Simulation summary

## InTeI, 2D form
HSE06@PBE results
theoretical E_gap: 2.72 eV

## Sn2SSe, 2D form, constrained to the Ge2SSe lattice
DFT (PBEsol) results
electron affinity: 3.23 eV

## ZnNi3O4 [R-3m], -2% biaxial strain in the (0001) plane
DFT (PBEsol) results
highest spin moment of any atom: 1.262 μ_B
strain energy: 6.164 meV/atom
mean in-plane stress σ∥ (positive = tensile): -5.318 GPa

## Mg4CBr4 [I4/mmm, #139], pressure: 1.5 GPa
DFT (PBE) results
mean atomic volume: 19.7 Å3/atom

## trigonal Se [P3221, #154]
r2SCAN+D3(BJ) results
mean atomic volume: 27.0 Å3/atom
experiment: volume 26.10 Å³/atom (diffraction)

## AuCuSn2 [Pnnm, #58], under uniaxial strain of +2% in the [010] direction
MACE-MPA-0 (machine-learned potential) results
mean atomic volume: 21.8 Å3/atom

## alpha-quartz SiO2 [P3221, #154], -1% biaxial strain parallel to (0001)
DFT (PBEsol) results
remark: doubtful
hole effective mass (harmonic mean over directions): 3.292 mₑ

## Sc3Co2Ge3 [Cmcm, #63]
DFT (PBEsol) results
N(E) within ~0.4 eV of EF: 0.664 states/eV per atom

## Ga4Te3S [P3m1, #156]
PET-OMat-S+D3(BJ) (machine-learned potential) results
elastic constant C44: 8.97 GPa
ν_VRH: 0.233

## AgCuIn [P3m1, #156], constrained to the NiCuIn lattice
optB88-vdW results
theoretical E_gap: 0.00 eV

## HfNbO4 [R-3m]
DFT (PBE) results
formation energy per atom: -2.80 eV/atom

## Al8P3As2Sb3 [P3m1, #156]
PET-MAD-S 1.6 (machine-learned potential) results
formation energy per atom: -0.45 eV/atom

## Li2Tl3VF9 [Pmc21, #26]
r2SCAN meta-GGA results
magnetization M: 0.07 Bohr magnetons per atom

## NaAgNb2O6 [R3, #146]
SevenNet-0 (machine-learned potential) results
formation energy per atom: -2.13 eV/atom

## wurtzite CdSe [P63mc]
DFT (PBEsol) results
G_Hill: 14.83 GPa
modulus of elasticity (Hill average): 40.64 GPa
elastic constant C11: 72.96 GPa
elastic constant C12: 44.63 GPa
elastic constant C13: 37.88 GPa
experiment: shear modulus 15.3 GPa, Young's modulus 42.17 GPa (polycrystal, 295 K, from pulse-echo speeds of sound), C11 70.46 GPa (hexagonal, single crystal, 298 K), C12 45.2 GPa (hexagonal, single crystal, constant electric field), C13 39.3 GPa (hexagonal, single crystal, constant electric field)

## TiIrSi [Pnma, #62], under uniaxial strain of +3.6% in the [010] direction
DFT (PBEsol) results
cell length a: 6.138 Å
cell parameter along the b axis: 3.983 Å
c lattice constant: 7.110 Å
theoretical density: 10.24 g/cm3
⟨dNN⟩: 2.468 Å
shortest Si–neighbor distance in the first coordination shell: 2.376 Å

## Co4FePt3 [I4/mmm, #139], +2% biaxial strain parallel to (001)
DFT (PBE) results
mean atomic volume: 13.2 Å3/atom

## RuPt5GeSi5 [Pm]
DFT (PBE) results
average distance from the Ru site to its 6 nearest neighbors: 2.464 Å

## Hf2ZrTiO8 [R3m], at 2 GPa
DFT (PBE) results
mean atomic volume: 10.6 Å3/atom

## BiNb2Ge2Sb [P4mm, #99], -1.6% biaxial strain parallel to (100)
DFT (PBEsol) results
c lattice constant: 8.150 Å
theoretical density: 9.689 g/cm3
⟨dNN⟩: 2.740 Å
shortest Ge–neighbor distance in the first coordination shell: 2.639 Å
longest Ge bond length in the first coordination shell: 2.729 Å
strain component in the direction normal to (100): 1.274 %

## PbZnH4 [P4/mmm, #123]
DFT (PBEsol) results
remark: doubtful: it relaxed to a cell whose proportions differ from the given one's by over 8%; without LO-TO splitting
ω_max(Γ): 852 cm⁻¹

## Cd2SSe [P3m1, #156], under uniaxial strain of +1.5% in the [0001] direction
DFT (PBEsol) results
strain energy: 1.103 meV/atom
uniaxial stress (tension positive): 0.977 GPa

## AlBAs2 [Pmm2, #25]
rev-vdW-DF2 results
mean atomic volume: 21.7 Å3/atom

## Ag2PbAsI [P3m1, #156]
DFT (PBE) results
CBM effective mass: 0.14 mₑ

## WMoSe4, sheet
PW91 results
theoretical E_gap: 1.47 eV

## GeSi2C3 [P3m1, #156], constrained to the SnSi2C3 lattice
HSE06+D3(BJ) results
theoretical min. direct gap: 4.033 eV

## Sb2RuFeO6 [C2/m], at 10 GPa
DFT (PBE) results
longest Fe bond length in the first coordination shell: 1.956 Å
relative volume change: -9.534 %

## GeIn2Sb2Te7 [P3m1]
r2SCAN meta-GGA results
remark: doubtful: it includes the strain energy of another functional's geometry
formation energy per atom: -0.21 eV/atom

## TiAl [P-6m2, #187], +3% biaxial strain parallel to (0001)
DFT (PBEsol) results
theoretical E_gap: 0.00 eV
experiment: unstrained TiAl (phase not stated): band gap 0 eV (metallic, no gap)

## CrTiN2 [P4/mmm, #123], under uniaxial strain of +3.6% in the [001] direction
r2SCAN meta-GGA results
magnetization M: 0.66 Bohr magnetons per atom

## GeO2 [Fddd, #70]
SevenNet-0 (machine-learned potential) results
mean atomic volume: 16.9 Å3/atom
experiment: GeO2 (P42/mnm): volume 9.20 Å³/atom (diffraction)

## La2SO6 [C2/c], +0.8% biaxial strain in the (010) plane
DFT (PBE) results
cell length a: 14.59 Å
cell parameter along the b axis: 4.282 Å
c lattice constant: 8.515 Å
theoretical density: 5.306 g/cm3
⟨dNN⟩: 1.888 Å
shortest O–neighbor distance in the first coordination shell: 1.486 Å
experiment: La2SO6 (C2/c): a = 14.349, b = 4.285, c = 8.386 Å (powder, neutron and X-ray diffraction, on the paper's own axes); unstrained La2SO6 (C2/c): density 5.56 g/cm³ (directly measured density, not X-ray)